Cu4Al3 (C2/m, No. 12) by EAM (force field) -> mean atomic volume 13 Å^3/atom
Ba4Hf3Te10 (I4/mmm, No. 139) by PBEsol -> mean atomic volume 35 Å^3/atom
NiAs-type IrSn, -0.75% biaxial strain in the (11-20) plane by BEEF-vdW -> mean atomic volume 20 Å^3/atom [experimental value: unstrained IrSn (P63/mmc): volume 19.05 Å³/atom (diffraction)]
Cs2SnClBr5 (I4mm, No. 107) by PBEsol -> mean atomic volume 34 Å^3/atom
half-Heusler TbNiBi by r2SCAN -> mean atomic volume 22 Å^3/atom
Ta2Ni3PdAu2 (C222, No. 21) by EAM (force field) -> mean atomic volume 15 Å^3/atom
Mg2Ti4CN (P-3m1, No. 164), -3% uniaxial strain along [0001] by rMS-RPBEl -> mean atomic volume 15 Å^3/atom
calcite-type GaBO3 (R-3c, No. 167) by PBEsol -> mean atomic volume 9 Å^3/atom [experimental value: volume 8.53 Å³/atom (100 K, diffraction)]
WMn2Ge (P4/mmm, No. 123), +1.5% biaxial strain in the (001) plane by SevenNet-0 (machine-learned potential) (remark: doubtful: it relaxed to a cell whose proportions differ from the given one's by over 8%) -> mean atomic volume 13 Å^3/atom
CdZrF6 (Cmme, No. 67) by r2SCAN -> mean atomic volume 13 Å^3/atom
MnAu2Sn (Fm-3m, No. 225), -0.75% uniaxial strain along [111] by MS2 -> mean atomic volume 18 Å^3/atom
CdGd3O (R-3m, No. 166) by PBEsol -> mean atomic volume 22 Å^3/atom
YRhH6 (R-3m, No. 166), -3% uniaxial strain along [0001] by SevenNet-0 (machine-learned potential) -> mean atomic volume 9 Å^3/atom
Zr3Fe8Zn (R3m, No. 160), spins alternating (11-20) planes by PBEsol -> mean atomic volume 13 Å^3/atom
Au6In5Bi (R32, No. 155), +4.5% uniaxial strain along [1-100] by PBEsol -> mean atomic volume 23 Å^3/atom
SnNiIn2 (P3m1, No. 156) by PET-OMat-S (machine-learned potential) -> mean atomic volume 23 Å^3/atom
MgMnCoPt (F-43m) by PBEsol -> mean atomic volume 13 Å^3/atom
Sr3Pb5O8 (I4mm, No. 107) by r2SCAN -> mean atomic volume 19 Å^3/atom
Ag2ZnSc2S5 (Cm, No. 8) by r2SCAN -> mean atomic volume 23 Å^3/atom
CrAu2 (I4/mmm, No. 139) by MACE-MPA-0 (machine-learned potential) -> mean atomic volume 17 Å^3/atom
Pb2Sn2SeTe3 (C2/m, No. 12) by r2SCAN -> mean atomic volume 32 Å^3/atom
MgZnO2 (Pna21, No. 33) by MACE-MPA-0+D3(BJ) (machine-learned potential) -> mean atomic volume 12 Å^3/atom
Ir4CuAuZn6 (P2/m) by PET-MAD-S 1.6 (machine-learned potential) -> mean atomic volume 14 Å^3/atom
HfCuPb (Pnma, No. 62), +2% biaxial strain in the (100) plane by MACE-MPA-0 (machine-learned potential) (remark: doubtful: it relaxed to a cell whose proportions differ from the given one's by over 8%) -> mean atomic volume 20 Å^3/atom